First-principles data

Task: estimate the r²SCAN result for RbNiSn3O8 (Cm).
Answer: net magnetic moment μ 0.08 μB per atom

Task: estimate the PET-OMat-S (machine-learned potential) result for B1 C1 Os1 (P63mc).
Answer: lowest optical phonon frequency at Γ (imaginary shown as negative) -147.2 cm-1

Q: What does rSCAN give for Ir1 Si1 (P213)?
A: The mean atomic volume is 13.3 Å^3/atom.
Experimentally, Ir1 Si1 (Pnma) has a volume of 13.99 Å³/atom (diffraction).

Q: What does PBE+D3(BJ) give for SiO2 (Pna21)?
A: The calculated Eg^dir is 5.783 eV.
Measurements on SiO2 (P42/mnm) find an optical gap of 8.75 eV (single crystal, 290 K, optical absorption threshold).

Task: estimate the PBE result for Hf1 O8 Si3 (P2) ((001)-plane biaxial strain: -0.75%).
Answer: longest O–X distance (X = first-shell neighbor) 2.025 Å and strain perpendicular to the (001) plane 0.480 %

Q: What does HSE06@PBE give for a sheet of In6TeS2Se3 (-1.2% biaxial strain in its plane)?
A: The calculated energy gap is 2.37 eV.

Task: estimate the SevenNet-0 (machine-learned potential) result for Hf2 O9 Pb3 Zr1 (Cmmm) (remark: without LO-TO splitting).
Answer: ω_max(Γ) 773 cm-1

Q: What does LDA give for PdSn (Pnma)?
A: The density of states N(E) averaged over approximately EF ± 0.2 eV is 0.260 states/eV per atom.

Q: What does rSCAN give for Ta1 W2 (I4/mmm)?
A: The mean atomic volume is 16.4 Å^3/atom.

Q: What does r²SCAN give for Cu3 S4 Zn1 (P3m1)?
A: The crystallographic density Dx is 4.476 g/cm3, the mean nearest-neighbor separation is 2.252 Å, the cell parameter a is 3.671 Å, the lattice parameter c is 12.21 Å and the ⟨d⟩ from the Cu site to its 4 NNs is 2.251 Å.

Task: estimate the HSE06 result for B1 Mn6 N1 Zn2 (P4/mmm).
Answer: maximum spin magnetic moment on a single atom 3.324 Bohr magnetons

Q: What does SCAN give for hcp Co (P63/mmc)?
A: The mean atomic volume is 10.4 Å^3/atom.
Experiment gives Co (P63/mmc) a volume of 11.07 Å³/atom (diffraction).

Task: estimate the rVV10 result for As2 Hf1 Mg1 (I-42d).
Answer: mean atomic volume 28.4 Å^3/atom

Task: estimate the PBE result for B2 TaRu (Pm-3m) (remark: without LO-TO splitting).
Answer: ω_max(Γ) 138 cm-1

Task: estimate the PBEsol result for Ca3 O9 Sn1 Ti2 (P4/mmm).
Answer: hole conductivity effective mass (directional harmonic mean) 1.473 mₑ

Task: estimate the PBEsol result for F6 Mg2 O1 Zn2 (Pmmn).
Answer: hole conductivity effective mass (directional harmonic mean) 2.801 mₑ

Task: estimate the PBE+D3(BJ) result for Pt3 S1 Se7 Ti1 (Pm) (+1.6% uniaxial deformation along [010]) (remark: doubtful: it relaxed to a cell whose proportions differ from the given one's by over 8%).
Answer: mean atomic volume 20.1 Å^3/atom

Task: estimate the PBE0 result for Al2 In1 N4 Sc1 (P2/m) (+2.4% uniaxial deformation along [001]).
Answer: calculated energy gap 3.68 eV

Q: What does PET-OMAD-S (machine-learned potential) give for C3 Ge1 Sn4 (P-4m2)?
A: The second-order elastic constant C44 is 63.28 GPa.

Task: estimate the PBEsol result for Hf1 O4 Zr1 (Pmmn) (-1.6% uniaxial deformation along [100]).
Answer: me* 0.91 mₑ

Task: estimate the PBE0@PBE result for Ge1 O4 Si1 (Cc) ((001) in-plane biaxial strain of +1.6%, no out-of-plane cell relaxation).
Answer: calculated energy gap 6.75 eV

Task: estimate the PBEsol result for Nb1 O6 Sr2 Ti1 (P4/mmm) (at 16 GPa).
Answer: cell parameter a 3.865 Å, lattice parameter c 7.723 Å, crystallographic density Dx 5.932 g/cm3, mean nearest-neighbor separation 2.069 Å, shortest O nearest-neighbour distance 1.908 Å and longest O–X distance (X = first-shell neighbor) 1.954 Å

Q: What does GW (G0W0 from PBE) give for ScBiSe2Te (R3m)?
A: The calculated Eg^dir is 1.085 eV.

Task: estimate the r²SCAN result for Ge2 Ni1 Zn1 Zr2 (Immm).
Answer: density of states N(E) averaged over approximately EF ± 0.2 eV 0.381 states/eV per atom